Computed values

Mo₂SSe₂Te in Cm | PET-OMAD-S+D3(BJ) (machine-learned potential) | G_VRH 43.54 GPa | Hill-averaged Young's modulus 108.9 GPa | Poisson's ratio (Hill) 0.251
ordered Ni₂Ge₀.₅Si₀.₅ in P-6m2 | PBEsol | volume per atom 11.0 Å³ per atom
CdZn2S3 in P3m1, -3.6% uniaxial strain along [1-100] | TPSS | computed E_g (direct) 1.441 eV
O₆SiSnZn₂ in R3 | MACE-MPA-0+D3(BJ) (machine-learned potential) | formation energy from the elements -2.01 eV per atom
Ca2Mn2N in P4/mmm | AM05 | computed band gap 0.00 eV
wolfram (W) in Im-3m | PBE | B_0 306 GPa; vs measured: bulk modulus = 299 GPa (single crystal, from elastic constants)
ruthenium monoaluminide (RuAl) in P-6m2 | revPBE | volume per atom 14.3 Å³ per atom; vs measured: RuAl (Pm-3m): volume = 13.39 Å³/atom (diffraction)
EuIn₂Si₂ in P4mm, +2.4% [001] uniaxial strain | WC (remark: doubtful) | electronic density of states near the Fermi level (within about 0.2 eV) 0.360 states/eV per atom | degree of spin polarisation around E_F 43.41 %
cinnabar-type HgSe in P3121 | LDA | directionally averaged hole effective mass (harmonic mean) 0.782 m_e; vs measured: HgSe (zinc blende, F-43m): hole mass = 0.78 m_e (single value)
6H-carborundum in P6₃mc, relaxed from P63mc polymorph 2 | RPBE (remark: doubtful: it includes the strain energy of another functional's geometry) | energy per atom referenced to form 1 in space group P63mc -0.22 meV/atom
ordered AlSb₀.₂₅As₀.₇₅ in P-43m, +3% [001] uniaxial strain | PBE | volume per atom 25.4 Å³ per atom
CdMg₆S₇ in R-3m | PBE | electron effective mass 0.43 m_e
Bi₂NbO₆ in Pbca, P = 10 GPa | r2SCAN | volume per atom 12.2 Å³ per atom; vs measured: Bi2NbO6 (Pbca) at ambient pressure: volume = 13.63 Å³/atom (295 K, diffraction)
O₉Sr₃Ti₂Zr in P4/mmm, ε_biax = +1.5% in the (001) plane | PBE | volume per atom 13.4 Å³ per atom
Ni in Fm-3m | WC | electronic density of states near the Fermi level (within about 0.2 eV) 1.613 states/eV per atom | Fermi velocity averaged over the Fermi surface 2.927 10⁵ m/s | degree of spin polarisation around E_F -78.94 % | highest spin magnetic moment among all atomic sites 0.669 Bohr magnetons; vs measured: ordered moment = 0.6 μB (for Ni, reduced to saturation at 0 K)
S₅SnW in C2 | PBE (remark: doubtful: it includes the strain energy of another functional's geometry) | formation energy from the elements -0.22 eV per atom
AuGeTl in P6₃mc | PW91 | volume per atom 24.1 Å³ per atom
tetragonal WSi2 in I4/mmm, +1% biaxial strain in the (001) plane | PBE | strain along the (001) plane normal -0.332 %
CaH₄Rb₂ in I4/mmm, ε_biax = -2% in the (110) plane | PBEsol | frequency of the lowest Γ-point optical mode (negative values denote imaginary frequencies) 56.83 1/cm
HfSi₄Ta₃ in Pmm2 | PET-MAD-S 1.6 (machine-learned potential) (remark: doubtful: it relaxed to a cell whose proportions differ from the given one's by over 8%; without LO-TO splitting) | highest Γ-point phonon frequency 422 1/cm
AgBiISb in R3m | r2SCAN+D4 (remark: doubtful: the gap is so narrow that the bands may be inverted) | electron effective mass 0.23 m_e
CaCuP in P6₃/mmc | r2SCAN (remark: without LO-TO splitting) | highest Γ-point phonon frequency 301 1/cm
GeSi7 in Pmm2, at 2 GPa | HSE06@PBE | computed E_g (direct) 1.181 eV
Ti4NbN5 in I4/m, +3% biaxial strain in the (001) plane | r2SCAN | strain along the (001) plane normal -1.401 %